First-principles data

HSE06+D3(BJ) gives ZnMgO2 (10-10) in R-3m, no. 166 (d_slab = 4.3 Å) a calculated band gap of 2.1 eV. As measured, Mg0.5Zn0.5O (alloy) has a band gap of 4.5 eV (film, metastable solid solution).
HSE03 predicts that a free-standing 2D crystal of TiCdCl6 has a calculated band gap of 3.2 eV.
HSE06@PBE predicts that a free-standing 2D crystal of Mo3SSe3Te2 in Cm, no. 8 (2-layer) has a calculated band gap of 1.6 eV.
r2SCAN meta-GGA predicts that NbTaLi2O6 in R3, no. 146 has a calculated band gap of 4.1 eV.
HSE06@PBE gives the (100) surface of Al3P2As in Imm2 (7.8 Å film) a calculated band gap of 2.1 eV.
PW91 gives the (110) facet of TaAs (tantalum arsenide) in I41md, no. 109 (d_slab = 4.9 Å) a calculated band gap of 0.0 eV.
PBE0@PBE gives the (110) surface of orthorhombic tridymite (SiO2) in C2221 (4.4 Å film) a calculated band gap of 8.1 eV. When bulk SiO2 (phase not stated) is measured, the band gap is 9.0 eV (300 K).
HSE06 hybrid DFT gives PtPdSc2Sb2 in P-4m2, no. 115 a calculated band gap of 0.5 eV.
DFT (PBE) predicts that CrB-type strontium monosilicide (001) (d_slab = 4.1 Å) has a calculated band gap of 0.0 eV.
HSE06 hybrid DFT gives Mn2RbKF6 in Fm-3m, no. 225 (remark: not the ground state) a calculated band gap of 4.1 eV.
DFT (PBE) predicts that AlIn2As2Sb in Imm2, no. 44 has a calculated band gap of 0.0 eV.
HSE06 hybrid DFT gives a film with its surfaces parallel to the (010) planes of InScN2 (≈8-Å-thick layer, film plane {110} in the underlying cubic frame) a calculated band gap of 0.6 eV.
HSE06@PBE predicts that a free-standing 2D crystal of BiSbTe3 in R3m, no. 160 (2-layer) has a calculated band gap of 0.7 eV.
DFT (PBE) gives PdBi (11-20) in P63/mmc, no. 194 (d_slab = 8.6 Å) a calculated band gap of 0.0 eV. As measured, bulk PdBi (orthorhombic, Cmc21) has a band gap of 0 eV (a metal, no gap).
DFT-LDA predicts that CuMgO2 (001) in I41/amd, no. 141 (d_slab = 9.1 Å) has a calculated band gap of 0.0 eV.
DFT (PBEsol) predicts that NaTl-type ZnLi (111) (d_slab = 3.5 Å) has a calculated band gap of 0.0 eV.
HSE06@PBE predicts that LiBaH3 in Pm-3m has a calculated band gap of 3.3 eV.
WC gives AlSc2InO6 in Cm, no. 8 a calculated band gap of 3.0 eV.
HSE06@PBE gives Ga4InP3As2 (010) in Cm, no. 8 (d_slab = 5.9 Å) a calculated band gap of 1.0 eV.
HSE06 hybrid DFT gives a film with its surfaces parallel to the (101) planes of LiMgN (lithium magnesium nitride) (roughly 12 angstroms thick) a calculated band gap of 2.1 eV.
HSE06 hybrid DFT gives alpha-copper indium diselenide (110) (d_slab = 6.1 Å) a calculated band gap of 1.5 eV. Experiment gives bulk CuInSe2 (chalcopyrite, I-42d) a band gap of 1.02 eV (approximate).
HSE06@PBE gives Zn3CdS4 in P3m1, no. 156 a calculated band gap of 2.5 eV. Measurements on Cd0.25Zn0.75S (alloy, P63mc) find a band gap of 3.2 eV (film, optical absorption).
DFT (PBEsol) gives the (010) surface of Zn2SO in Cm (10.4 Å film) a calculated band gap of 1.9 eV. Experiment gives ZnO0.5S0.5 (alloy) a band gap of 2.6 eV (films by pulsed laser deposition and ALD).
revPBE predicts that a free-standing 2D crystal of YCBr has a calculated band gap of 0.0 eV.